First-principles data

HSE06 predicts that tetragonal YSc₄N₅ (space group I4/m, No. 87) has a theoretical VBM–CBM gap of 0.94 eV.

PBEsol predicts that orthorhombic WTa₂ (space group Fmmm, No. 69) has an electronic density of states near the Fermi level (within about 0.2 eV) of 0.922 states/eV per atom and a mean Fermi speed of 5.619 10⁵ m/s.

GW (G0W0@LDA) gives aluminum nitride (uniaxial strain ε = +2% along [0001]) a theoretical direct band gap of 5.665 eV. Experimentally, unstrained AlN (2H, P63mc) has a band gap of 6.2 eV (direct).

PBE0 gives rhombohedral InAlAsSb (space group R3m, No. 160) (-3.6% equibiaxial strain in (0001), other strain components zero) a theoretical VBM–CBM gap of 1.39 eV.

PBEsol gives tetragonal CdZnO₂ (space group P4̄m2, No. 115) (+1.5% [100] uniaxial strain, lateral dimensions fixed) a frequency of the lowest Γ-point optical mode (negative values denote imaginary frequencies) of 95.33 1/cm.

PBE predicts that a 2D sheet of AgBiCl₄ (remark: doubtful) has a hole conductivity effective mass (directional harmonic mean) of 1.401 m_e.

PBEsol gives B2 CuPd (under biaxial strain of +2% in the (001) plane) (remark: doubtful) an electronic density of states near the Fermi level (within about 0.2 eV) of 0.726 states/eV per atom.

PBEsol predicts that Pb3Ti2O7 (space group I4/mmm) has a hole conductivity effective mass (directional harmonic mean) of 0.440 m_e.

SevenNet-0 (machine-learned potential) predicts that monoclinic LuSbAs (space group C2, No. 5) has a ΔEf of -0.74 eV/atom.

LDA gives TiNbCN (space group R3m) (remark: doubtful: it includes the strain energy of another functional's geometry) a ΔEf of -1.32 eV/atom.

SevenNet-0 (machine-learned potential) predicts that TiO2 (space group I4/m) has a ΔEf of -3.07 eV/atom. Experiment gives TiO2 (tetragonal) a formation enthalpy of -945.4 kJ/mol (298 K).

PBEsol gives tetragonal Rb₄PtNiH₄ (space group P4/mmm, No. 123) (in the K₄PtNiH₄ lattice) (remark: doubtful: the gap is so narrow that the bands may be inverted) a hole conductivity effective mass (directional harmonic mean) of 2.845 m_e.

PBE predicts that Zn2SeTe (space group P3m1) (remark: without LO-TO splitting) has a top zone-centre optical mode of 197 1/cm.

PBE gives rhombohedral Zr₂CO (space group R3̄m, No. 166) a density ρ of 6.860 g/cm^3, a mean NN distance of 2.305 angstrom, a lattice parameter a of 3.287 angstrom, a unit-cell parameter c of 16.33 angstrom and a mean distance d_avg of the 6 nearest atoms from the Zr site of 2.337 angstrom.

PBE predicts that orthorhombic KTiOTe (space group Pmm2, No. 25) has a mean atomic volume of 27.5 Å³ per atom.

LDA predicts that cubic titanium (space group Fm3̄m, No. 225) has a mean atomic volume of 16.1 Å³ per atom. Experiment gives Ti (P63/mmc) a volume of 17.66 Å³/atom (diffraction).

RPBE predicts that tetragonal ScBN₂ (space group I4₁/amd, No. 141) (at 5 GPa) (remark: doubtful: it includes the strain energy of another functional's geometry) has an enthalpy with the P3m1 phase taken as zero of -87.95 meV per atom.

PBE predicts that monoclinic Ni₃Cd₃Te₄ (space group Pm, No. 6) (under biaxial strain of -0.8% in the (010) plane) has an electronic density of states near the Fermi level (within about 0.2 eV) of 0.493 states/eV per atom.

PBEsol predicts that pyrochlore Y₂Mn₂O₇ (ISPIN = 1) has a mean atomic volume of 10.7 Å³ per atom. Measurements on Y2Mn2O7 (Fd-3m) find a volume of 11.03 Å³/atom (diffraction).

PBE+D3(BJ) predicts that trigonal TaPF (space group P3m1, No. 156) (+2% [11̄00] uniaxial strain, lateral dimensions fixed) has an electronic density of states near the Fermi level (within about 0.2 eV) of 0.671 states/eV per atom, a mean Fermi speed of 3.628 10⁵ m/s, an E_strained − E_unstrained of 3.046 meV per atom and a tension-positive uniaxial stress of 3.071 GPa.

rigid-ion Morse (force field) gives orthorhombic ZrSi₂O₆ (space group C222, No. 21) (at 4 GPa) a mean atomic volume of 17.1 Å³ per atom.

r2SCAN gives trigonal MnFeNi (space group P3m1, No. 156) (-2.25% [0001] uniaxial strain, lateral dimensions fixed) an electronic density of states near the Fermi level (within about 0.2 eV) of 1.161 states/eV per atom and a mean Fermi speed of 2.990 10⁵ m/s.

AM05 gives GeSi3C4 (space group Cm) (+4.5% shear strain between [001] and [010]) an E_strained − E_unstrained of 12.49 meV per atom and a stress in shear of 8.252 GPa.

MACE-MPA-0 (machine-learned potential) predicts that monoclinic ZrTiCu₂ (space group Cm, No. 8) has a mean atomic volume of 16.1 Å³ per atom.